First-principles data

As measured, Sr2MnO4 (I4/mmm) has a bulk modulus of 129 GPa (layered perovskite, quoted from earlier high-pressure experiment). Sr2MnO4 [I4/mmm] was studied in r²SCAN+U, where its bulk modulus equals 138 GPa. Zr6AgAu [Pm-3, #200] was studied in r²SCAN, where its density of states at the Fermi level equals 1.13 per eV per atom. Sc2Pt4GaSi [Amm2, #38] was studied in r²SCAN, where its 450 nm reflectance equals 47 %, its 550 nm reflectance equals 48 %, its 633 nm reflectance equals 50 % and its 650 nm reflectance equals 50 %. Cu2C3N3H5I2 [P-1] was studied in r²SCAN+rVV10, where its E_form equals -0.05 eV/atom.